Computed values

- In$_{3}$PAs$_{2}$ [Imm2, No. 44], -1.6% (001) biaxial strain: hybrid DFT (HSE06) theoretical smallest direct gap 0.713 eV [experiment: unstrained In3PAs2 (alloy, F-43m): band gap = 0.7 eV (0 K, transmission edge and photoluminescence)]
- C$_{4}$H$_{8}$N$_{2}$S$_{2}$ [C2/c, No. 15], under 4 GPa: PBEsol+D3(BJ) hole mass (harmonic mean over directions) 2.030 m_e
- Ti2Pd3Au4 [C2/m]: PET-MAD-S 1.6 (machine-learned potential) (remark: without LO-TO splitting) highest zone-center phonon frequency 213 cm⁻¹
- Ti2WB2 [P4/mbm]: DFT (r2SCAN) (remark: without LO-TO splitting) highest zone-center phonon frequency 665 cm⁻¹